We ran r2SCAN on tetragonal ordered AgGa0.5Al0.5O2 (I-4) and found that its ordinary index of refraction n_o (E ⊥ c) is 2.066 and its refractive index n_c (E ∥ c) is 2.026.
We ran r2SCAN and r2SCAN+rVV10 on orthorhombic NaInBr4 (sodium indium bromide) (P2_12_12_1) and found that its refractive index for polarisation parallel to the a-axis is 1.812, its refractive index for light polarized along the b axis is 1.805 and its refractive index n_c (E ∥ c) is 1.787.
When BiIn3S4 (Cc) is calculated with r2SCAN and r2SCAN+rVV10, the refractive index for light polarized at θ = 58° from z and φ = 0° from x is 3.052, the refractive index for light polarized at θ = 32° from z and φ = 180° from x is 3.100 and the refractive index for light polarized along the b axis is 3.116.
When rhombohedral ordered Cd0.5Zn0.5Se0.5S0.5 (R3m) is calculated with r2SCAN, the ordinary index of refraction n_o (E ⊥ c) is 2.463 and the refractive index n_c (E ∥ c) is 2.493.
We ran r2SCAN on LiNbO3-type lithium metatantalate and found that its ordinary index of refraction n_o (E ⊥ c) is 2.148 and its refractive index n_c (E ∥ c) is 2.157. Experimentally, it has a refractive index of 2.176 (at 630 nm, in the basal plane, 298 K) and a refractive index of 2.2468 (single crystal, at 450 nm, along c, 298 K).
When orthorhombic Zn2VN3 (zinc vanadium nitride) (Cmc2_1) is calculated with r2SCAN, the refractive index for polarisation parallel to the a-axis is 2.914, the refractive index for light polarized along the b axis is 2.779 and the refractive index n_c (E ∥ c) is 2.830.
We ran r2SCAN on tetragonal Sr5OS4 (I4) and found that its ordinary index of refraction n_o (E ⊥ c) is 2.047 and its refractive index n_c (E ∥ c) is 2.049.
When monoclinic Na2ZnSi3O8 (P2_1) is calculated with r2SCAN, the refractive index for light polarized at θ = 38° from z and φ = 0° from x is 1.561, the refractive index for light polarized along the b axis is 1.577 and the refractive index for light polarized at θ = 52° from z and φ = 180° from x is 1.585.
We ran r2SCAN and r2SCAN+rVV10 on WZ indium(III) phosphide and found that its ordinary index of refraction n_o (E ⊥ c) is 3.031 and its refractive index n_c (E ∥ c) is 3.073. When InP (F-43m) is measured, the refractive index is 3.05 (at 10000 nm). When InP (zincblende, F-43m) is measured, the refractive index is 3.4 (298 K, near band gap energy).
When BaAg2SnS4 (I222) is calculated with r2SCAN, the refractive index for polarisation parallel to the a-axis is 2.540, the refractive index for light polarized along the b axis is 2.459 and the refractive index n_c (E ∥ c) is 2.319.
When orthorhombic Au2O(SeO3)2 (Pba2) is calculated with r2SCAN, the refractive index for polarisation parallel to the a-axis is 2.380, the refractive index for light polarized along the b axis is 2.441 and the refractive index n_c (E ∥ c) is 1.907.
We ran r2SCAN on rhombohedral CdAlSbSe (R3m) and found that its ordinary index of refraction n_o (E ⊥ c) is 2.850 and its refractive index n_c (E ∥ c) is 2.864.
When C6H12Cl2GeSe2 (Cmc21) is calculated with r2SCAN, the refractive index for polarisation parallel to the a-axis is 2.197, the refractive index for light polarized along the b axis is 1.733 and the refractive index n_c (E ∥ c) is 1.795.
When rhombohedral caesium chlorate (R3m) is calculated with r2SCAN, the ordinary index of refraction n_o (E ⊥ c) is 1.594 and the refractive index n_c (E ∥ c) is 1.492. When it is measured, the refractive index is 1.587 (powder, at 589 nm, in the basal plane, grain immersion in white light) and the refractive index is 1.508 (powder, at 589 nm, along c, grain immersion in white light).
We ran r2SCAN and r2SCAN+rVV10 on hexagonal W2MoSe2S4 (P-6m2) and found that its ordinary index of refraction n_o (E ⊥ c) is 3.715 and its refractive index n_c (E ∥ c) is 2.259.
We ran r2SCAN on orthorhombic Ag2GeSe2S (Cmc2_1) and found that its refractive index for polarisation parallel to the a-axis is 2.876, its refractive index for light polarized along the b axis is 2.878 and its refractive index n_c (E ∥ c) is 3.032.
When NSe2 (P1) is calculated with r2SCAN, the refractive index for light polarized at θ = 3° from z and φ = 171° from x is 1.745, the refractive index for light polarized at θ = 87° from z and φ = −2° from x is 2.140 and the refractive index for light polarized at θ = 90° from z and φ = −92° from x is 2.812.
We ran r2SCAN and r2SCAN+rVV10 on trigonal W2MoS6 (tungsten molybdenum sulfide) (P3m1) and found that its ordinary index of refraction n_o (E ⊥ c) is 3.646 and its refractive index n_c (E ∥ c) is 2.208.
We ran r2SCAN on orthorhombic Zn2InPN4 (Pmn2_1) and found that its refractive index for polarisation parallel to the a-axis is 2.355, its refractive index for light polarized along the b axis is 2.281 and its refractive index n_c (E ∥ c) is 2.347.